Computed values

DFT (r2SCAN) gives MgGa (P4_2/mnm, tetragonal) a ratio of the second-largest to the largest principal plasma energy of 1, a solar absorption efficiency of a flat surface of 25 %, a light transmittance τv of a layer of thickness 10 nm under daylight illumination of 17 %, a −ε1/ε2 at 532 nm of 0.98, an optical reflectance for 532 nm light of 74 % and a difference in %R between polarizations (λ = 532 nm) of 5 points. hybrid DFT (HSE06) predicts that vanadium monoxide (Cmcm, orthorhombic) has a calculated Eg of 3.37 eV. r²SCAN+rVV10 gives Cd6InSb4I3 (I-4m2, tetragonal) an average volume per atom of 36.6 A^3/atom. hybrid DFT (HSE06) predicts that AgCuO3 (Cc, monoclinic) has a heat of formation of 0.02 eV/atom. r²SCAN+rVV10 predicts that the AgHgInS3 (110) surface (C222_1, orthorhombic) has a γ_surf of 0.38 J/m2. r²SCANh gives CaY2ReIrH12 (R3m, rhombohedral) a calculated Eg of 2.56 eV. vdW-DF-cx predicts that BiGeSbO6 (P312, trigonal) has a heat of formation of -1.56 eV/atom. r²SCAN with the gap of HSE06, with independent particles gives Na2ZrS3 (C2/m, monoclinic) (gap: HSE06, wavelength: 193, period: 100, width: 30, height: 150) a film refractive index at 193 nm of 2.07 and a k_film(193 nm) of 1.85. r²SCAN+U predicts that CaCrP2O7 (Cc, monoclinic) has a calculated density of 3.27 g/cm³ and an energy relative to competing phases of 43 meV/atom. r²SCAN+rVV10 predicts that CaIn2Se3 (P-3m1, trigonal) has a difference in %R between polarizations (λ = 555 nm) of 1 points. r²SCAN+rVV10 predicts that CsHfO2F (P4/mmm, tetragonal) has an average volume per atom of 15.3 A^3/atom. DFT (r2SCAN) gives Mg3Cu2H (I4/mmm, tetragonal) a bulk modulus K of 62 GPa. r²SCAN+rVV10 gives Lu2SeS2 (Immm) an average volume per atom of 25.2 A^3/atom. r²SCANh gives CuGaSi2AsP3 (P1, triclinic) a calculated Eg of 1.52 eV. r²SCAN+rVV10 predicts that the Na2SnGeI3Br3 (0001) surface (R3, rhombohedral) has a γ_surf of 0.16 J/m2. hybrid DFT (HSE06) predicts that Cs4SiTe4 (P-43n, cubic) has a calculated smallest direct band-gap energy Eg,dir of 2.82 eV. r²SCAN+U gives BaMgMo3O8 (P6_3mc, hexagonal) an average volume per atom of 14.9 A^3/atom. DFT (r2SCAN) gives Ga6GeAs4Se5 (Imm2, orthorhombic) a calculated Eg of 0.88 eV. r²SCAN+rVV10 predicts that MgSb2Se2S2 (R-3m, rhombohedral) has an average volume per atom of 23.9 A^3/atom. r²SCAN+DMFT at 600 K with a fixed double counting predicts that VPt3 (P63/mmc) (double counting: fixed, bands: r2scan, kelvin: 600) (remark: with mostly assumed scattering) has a thermoelectric power factor S²σ of the paramagnetic phase at 600 K from DMFT of 0.1 μW/(cm K²) and a paramagnetic DMFT electronic thermal conductivity at 600 K of 28.1 W/m-K. DFT (r2SCAN) predicts that Ca5Al2Sb6 (Pbam, orthorhombic) has a magnetic moment of 0.00 μ_B/atom. r²SCAN+rVV10 predicts that LiHfRhSn (F-43m, cubic) has a magnetic moment of 0.00 μ_B/atom. DFT (r2SCAN) predicts that half-Heusler NbIrGe (F-43m) has an average volume per atom of 17.9 A^3/atom. Measurements on NbIrGe (Pnma) find a volume of 15.52 Å³/atom (diffraction). DFT-PBEsol gives FeCo3Ga4 (Im-3m, cubic) a calculated Eg of 0.00 eV. DFT (r2SCAN) predicts that τ-Ti3Ni20B6 has a bulk modulus K of 247 GPa. DFT (r2SCAN) predicts that beta-calcium nitride has a calculated density of 2.72 g/cm³, an energy relative to competing phases of 17 meV/atom and an E_coh of 4.10 eV/atom. Experimentally, Ca3N2 (cubic, Ia-3) has a density of 2.63 g/cm³ (X-ray). r²SCAN+U gives Ni4VO4(PO4)F2 (P2_1/c, monoclinic) a thermal-conductivity-weighted median phonon mean free path Λ50 at 300 K (Boltzmann transport, r2SCAN with Hubbard U) of 29.4 nm and a four-phonon contribution to the total scattering rate of heat-carrying phonons at 300 K (BTE, r2SCAN+U) of 8.9 %. a model fitted to full electron-phonon transport (PBEsol, on bands fitted to HSE06's) gives r-BN (R3m) (carriers: holes) (remark: not converged) a highest direction-averaged hole power factor (PF), modeled by a fit to full matrix elements of 170 μW/(cm K²). r²SCAN+rVV10 predicts that Tl3TaS2 (P-6m2) has a width of the hyperbolic energy window of 0.17 eV, a metric chroma (C*) of 9, a L* value of 78, a red–green coordinate a* of 0.00, a CIE b* of 9 and a minimum ħω_p over polarizations of 2.56 eV. r²SCAN+U predicts that Cs2Ni2W3O12 (P213) (temperature: 300) has a four-phonon contribution to the total scattering rate of heat-carrying phonons at 300 K (BTE, r2SCAN+U) of 26.0 % and a thermal-conductivity-weighted median phonon mean free path Λ50 at 300 K (Boltzmann transport, r2SCAN with Hubbard U) of 19.1 nm. r²SCAN+U gives Ca2FeMo3O12 (C2/c, monoclinic) an average volume per atom of 12.3 A^3/atom. r²SCAN+D4 predicts that Zr4AsN4Br2 (R-3m) has a magnetic moment of 0.00 μ_B/atom.